First-principles data

Compound & Space group & Case & expt. & Theory & Result \\
\hline
GaAlN2 & P3m1 & - & - & AFQMC on cohesion (with the RPA's size correction) & atomisation energy per atom calculated with AFQMC 5.206 eV atom⁻¹; correlation share of E_coh 39 % \\
TaIr2Zn & I4/mmm & - & - & DFT (r2SCAN) & theoretical density 17.67 g/cm³; E_hull (compound itself excluded from the hull) -59 meV/atom; atomisation energy per atom 6.56 eV atom⁻¹; density of states at the Fermi level 0.25 per eV per atom \\
Rb2CaF4 & I4/mmm & - & - & r²SCAN+rVV10 & theoretical density 3.54 g/cm³; E_hull (compound itself excluded from the hull) 9 meV/atom; atomisation energy per atom 4.57 eV atom⁻¹ \\
barium hexaselenodiphosphate(IV) (Ba2P2Se6) & P21/c & - & - & DFT (r2SCAN) & net magnetization 0.00 Bohr magnetons per atom \\
trinickel boride (Ni3B) & Pnma & - & - & r²SCAN+DMFT at 600 K with a fixed double counting & magnetic-ion contribution to the states at the poorer edge of the DMFT gap (0 if there is no gap or a wide band sets it) 0.00 % \\
CuAl5S8 & F-43m & - & - & a learned potential, quasi-harmonic to first order, on a structure that the potential relaxed and DFT didn't & MLIP-predicted c-axis CTE at 300 K 8.0 ppm/°C \\
zinc-blende boron monophosphide & F-43m & (110) surface & - & DFT (r2SCAN) & E_vac − E_VBM 5.68 eV \\
SrCa(O2)2 & C2 & - & - & DFT (r2SCAN) & shear modulus G 39 GPa; Young's modulus (Y) 102 GPa \\
antipovite (Cu5O2(PO4)2) & - & - & - & r²SCAN+U+rVV10 & largest local moment 0.70 μB; saturation magnetic polarisation J_s 0.00 T; energy advantage of parallel spin alignment over the best alternative arrangement -14.7 meV per magnetic atom \\
kyawthuite (bismuth antimonate) & - & - & volume 12.86 Å³/atom (293 K, diffraction) & DFT (r2SCAN) & mean atomic volume 13.1 Å³ per atom \\
Rb3ScCl6 & Fm-3m & - & - & hybrid DFT (HSE06) & calculated electronic band gap 5.73 eV \\
Cr5GeB2 & I4/mcm & - & - & DFT (r2SCAN) & ΔE_f -0.18 eV atom⁻¹ \\
NiPt4 & I4/m & (121) surface & - & DFT (r2SCAN) & specific surface energy 1.67 J/m2 \\
Li2MnB5O10 & P21/c & - & - & r²SCAN+U & theoretical density 2.59 g/cm³; E_hull (compound itself excluded from the hull) 57 meV/atom \\
211 MAX phase vanadium aluminium carbide & - & - & - & isotropic Eliashberg theory in r²SCAN & superconducting critical temperature T_c (isotropic Migdal–Eliashberg, r2SCAN) 0.2 K \\
ZnInAsSe & R3m & (11-20) surface & - & r²SCAN+rVV10 & specific surface energy 0.57 J/m2 \\
sillenite Bi12ZrO20 & - & - & - & hybrid DFT (HSE06) & B (HSE06) 53 GPa; elastic shear modulus μ at the HSE06 level 28 GPa; E (HSE06) 71 GPa \\
Na2P2S6 & P21/m & - & - & hybrid DFT (HSE06) & calculated electronic band gap 3.15 eV \\
BaCeAu4Ge4 & P4/mmm & - & - & DFT (r2SCAN) & ΔE_f -0.55 eV atom⁻¹ \\
dirubidium trisulfide (Rb2S3) & Cmc21 & - & - & a photovoltaic cell's simulation (drift-diffusion, with HSE06's gap and AMSET on r²SCAN's bands) & photovoltaic efficiency η in sunlight 4.99 %; solar cell fill factor in sunlight 69 %; short-circuit responsivity under the solar spectrum 47 mA/W; open-circuit voltage (V_OC) in sunlight 1.54 V \\
ScVO3 & R-3 & - & - & r²SCAN+U & calculated electronic band gap 1.17 eV \\
chalcopyrite copper aluminum sulfide & I-42d & (110) surface & - & DFT (r2SCAN) & specific surface energy 0.64 J/m2 \\
Hg3BeS4 & I-42m & (102) surface & - & DFT (r2SCAN) & specific surface energy 0.29 J/m2 \\
AlZr4N3 & Pm-3m & - & - & the RPA on the bulk modulus (on r²SCAN's orbitals) & bulk modulus K calculated within the RPA 177 GPa \\
CaZn2P2 & P-3m1 & - & - & AFQMC on cohesion (against r²SCAN) & cohesive energy correction ΔE_coh from AFQMC -0.16 eV atom⁻¹ \\
potassium aurate(III) (KAuO2) & Pmmm & (010) surface & - & DFT (r2SCAN) & E_vac − E_VBM 3.01 eV \\
Fe3Ni2 & P4/mmm & - & - & DFT (r2SCAN) & ΔE_f -0.07 eV atom⁻¹ \\
Al11O15N & P1 & - & - & G₀W₀@r²SCAN, before the exciton & calculated G₀W₀ quasiparticle gap (excitonic effects neglected) 7.43 eV \\
CaInO2Cl & C2/m & - & - & hybrid DFT (HSE06) & calculated electronic band gap 4.35 eV \\
Sc2ReOs3 & P63/mmc & - & - & DFT (r2SCAN) & theoretical density 14.06 g/cm³; E_hull (compound itself excluded from the hull) -6 meV/atom; atomisation energy per atom 7.08 eV atom⁻¹; density of states at the Fermi level 0.95 per eV per atom \\
Sr2TeF2 & P-3m1 & - & - & hybrid DFT (HSE06) & calculated electronic band gap 2.60 eV \\
SrAuO2 & C2/m & - & - & hybrid DFT (HSE06) & calculated electronic band gap 3.08 eV \\